Computed values

* HfCaAs2 (R-3m, rhombohedral), substitutional Sc on the Hf site, -0.5% equibiaxial strain in (0001) ∥ cubic {111}, replacing 1 in every 7: GGA-PBEsol a 3.868 Å, lattice parameter c 20.31 Å, avg. dopant–NN distance (6 neighbors) 2.727 Å, volumetric strain based on volume per atom 0.266 %
* ZnCd2Te3 (Imm2, orthorhombic), substitutional As on the Te site (next to 2 Cd and 2 Zn), 16.7% As doping: GGA-PBEsol a 4.387 Å, cell length b 13.21 Å, lattice parameter c 6.343 Å, avg. dopant–NN distance (4 neighbors) 2.501 Å, volumetric strain based on volume per atom -4.231 %
* In3GaSe3S (P3m1), I substituting for Se (site 2 of 3), 1 in 12: PBE+D3(BJ) a 3.950 Å, lattice parameter c 16.45 Å, avg. dopant–NN distance (3 neighbors) 2.987 Å, volumetric strain based on volume per atom 1.706 %
* Al6Cu3IrRu4 (Amm2, orthorhombic), substitutional Ga on the Al site (site 3 of 6), 8.33% Ga doping: r²SCAN a 3.016 Å, cell length b 4.127 Å, lattice parameter c 29.58 Å, avg. dopant–NN distance (14 neighbors) 2.759 Å, volumetric strain based on volume per atom 0.153 %
* InGaAlSb3 (P3m1): GGA-PBEsol a 4.431 Å, lattice parameter c 10.88 Å
* ordered Ga0.5Al0.5Sb (R3m, rhombohedral), substitutional Ge on the Sb site (next to 3 Al and 1 Ga), 1 in every 14 substituted: GGA-PBE a 4.370 Å, lattice parameter c 21.47 Å, avg. dopant–NN distance (4 neighbors) 2.489 Å, volumetric strain based on volume per atom -1.673 %
* SnSiC2 (I-42d): GGA-PBE a 4.745 Å, lattice parameter c 9.316 Å
* LaSbTe (P4/nmm, tetragonal): GGA-PBEsol a 4.362 Å, lattice parameter c 9.477 Å [experimental value: a = 4.44 Å]
* Ge4Si3C (P3m1, trigonal): r²SCAN a 3.747 Å, lattice parameter c 12.42 Å
* ordered CdSe0.5S0.5 (Pmn2_1, orthorhombic): r²SCAN a 4.250 Å, cell length b 8.510 Å, lattice parameter c 5.999 Å, mass density 5.141 g/cm3, average distance from each atom to its closest neighbor 2.575 Å, shortest interatomic contact 2.548 Å
* Ga3PAsSb (P3m1, trigonal): GGA-PBEsol a 4.057 Å, lattice parameter c 9.966 Å
* HfTe2 (P6_3mc, hexagonal): PBE+D3(BJ) a 3.883 Å, lattice parameter c 13.41 Å, mass density 8.227 g/cm3, average distance from each atom to its closest neighbor 2.871 Å, average spacing between neighboring layers 6.704 Å
* ordered CdS0.75Te0.25 (Pmm2, orthorhombic): GGA-PBE a 4.317 Å, cell length b 8.648 Å, lattice parameter c 6.076 Å, mass density 4.930 g/cm3, average distance from each atom to its closest neighbor 2.609 Å, mean nearest-neighbour (NN) distance of sulfur for a coordination number of 4 2.589 Å
* zinc-blende InSb (F-43m), P substituting for Sb, 1 in 16: GGA-PBEsol a 6.480 Å, avg. dopant–NN distance (4 neighbors) 2.597 Å, volumetric strain based on volume per atom -1.914 %
* TiNI, substitutional O on the N site in a sheet, 1 in every 8 substituted: GGA-PBEsol a 3.514 Å, cell length b 3.947 Å, distance between the outermost atomic planes 5.687 Å, avg. dopant–NN distance (4 neighbors) 2.057 Å, relative change in area per atom 0.911 %
* GdNaO2 (I4_1/amd, tetragonal): GGA-PBE a 4.680 Å, lattice parameter c 10.62 Å, mass density 6.059 g/cm3, average distance from each atom to its closest neighbor 2.343 Å, shortest interatomic contact 2.337 Å [experimental value: a = 4.66, c = 10.53 Å (α-LiFeO2 type)]